{"compound": "B2 MgY", "space_group": "Pm-3m", "method": "LDA", "DOS near EF (about ±0.2 eV) [states/eV per atom]": 1.218, "average electron speed at the Fermi level [10⁵ m/s]": 2.937, "arithmetic mean of the Voigt and Reuss shear moduli [GPa]": 22.19, "Hill-averaged Young's modulus [GPa]": 57.38, "elastic tensor component C11 [GPa]": 57.22, "elastic tensor component C12 [GPa]": 40.73, "experiment": "shear modulus 26.8 GPa (Voigt average from measured stiffnesses), C11 53.3 GPa, C12 36.4 GPa"}
{"compound": "WV2N", "space_group": "C2/m", "method": "WC", "DOS near EF (about ±0.2 eV) [states/eV per atom]": 0.736, "average electron speed at the Fermi level [10⁵ m/s]": 3.614}
{"compound": "SrCo2B2N", "space_group": "I4/mmm", "system": "at a pressure of 5 GPa", "method": "mBEEF", "volume [Å^3/atom]": 10.7}
{"compound": "SrPbTeO6", "space_group": "P312", "method": "r2SCAN+rVV10", "me* [m_e]": 0.43}
{"compound": "Ti4PtLi", "space_group": "P4/mmm", "system": "-1.6% biaxial strain in the (110) plane", "method": "r2SCAN", "a-axis lattice constant [Å]": 3.050, "cell length c [Å]": 10.58, "mass per unit volume [g/cm^3]": 6.642, "average nearest-neighbor distance [Å]": 2.735, "shortest Ti nearest-neighbour distance [Å]": 2.688, "maximum first-shell bond length around titanium [Å]": 3.374}
{"compound": "ScIn2Te2S2", "space_group": "Cm", "method": "HSE06", "formation energy per atom [eV per atom]": -0.86}
{"compound": "RuAuBi2O6", "space_group": "R3", "method": "AM05", "DOS near EF (about ±0.2 eV) [states/eV per atom]": 0.504, "highest spin moment of any atom [Bohr magnetons]": 0.000}
{"compound": "hexagonal mercuric oxide", "method": "LDA", "computed band-gap energy [eV]": 1.05, "experiment": "HgO (Pnma): band gap 2.2 eV (at an unstated temperature)"}
{"compound": "LaCu2Si3", "space_group": "P6/mmm", "method": "SG4", "computed band-gap energy [eV]": 0.00}
{"compound": "ScNb2B6", "space_group": "P6/mmm", "method": "r2SCAN", "mass per unit volume [g/cm^3]": 5.830, "average nearest-neighbor distance [Å]": 2.011, "a-axis lattice constant [Å]": 5.372, "cell length c [Å]": 3.369, "⟨d⟩ from the Sc site to its 12 NNs [Å]": 2.460}
{"compound": "ScZrRuIr", "space_group": "F-43m", "method": "mBEEF", "DOS near EF (about ±0.2 eV) [states/eV per atom]": 0.258}
{"compound": "Zn2ZrTiN4", "space_group": "P2/m", "method": "HSE06", "computed band-gap energy [eV]": 1.83}